{"compound": "Al2O3", "space_group": "Pna21", "system": "+1% biaxial strain in the (001) plane", "method": "DFT-PBEsol", "electron effective mass [m_e]": 0.37}
{"compound": "GeSi2O6", "space_group": "#5", "system": "biaxial ε_∥ = +2%, (001) plane", "method": "SevenNet-l3i5 (machine-learned potential)", "energy relative to the unstrained cell [meV/atom]": 2.451, "mean in-plane stress, positive in tension [GPa]": 1.399}
{"compound": "NaTaSO2", "space_group": "#123", "method": "DFT-r2SCAN", "remark": "doubtful", "lowest optical phonon at the zone centre (negative if imaginary) [cm⁻¹]": -196.8}
{"compound": "InGaAlP3", "space_group": "#44", "system": "+3% biaxial strain in (001), no Poisson relaxation", "method": "DFT-PBE", "hole mass (harmonic mean over directions) [m_e]": 0.202, "energy relative to the unstrained cell [meV/atom]": 19.03, "mean in-plane stress, positive in tension [GPa]": 4.288}
{"compound": "CsCuMoS4", "space_group": "#216", "method": "vdW-DF-cx", "remark": "doubtful: it includes the strain energy of another functional's geometry", "formation energy [eV/atom]": -0.63}
{"compound": "Hg5SSe2Te2", "space_group": "#160", "method": "DFT-PBEsol", "bulk modulus [GPa]": 48}
{"compound": "Si", "space_group": "Ia-3", "method": "DFT-PBE", "volume [Å³/atom]": 18.5, "lab value": "volume = 18.26 Å³/atom (diffraction)"}
{"compound": "GaAsP2Se6", "space_group": "#4", "system": "biaxial ε_∥ = -1%, (100) plane", "method": "PBE0@PBE", "calculated band gap [eV]": 1.56}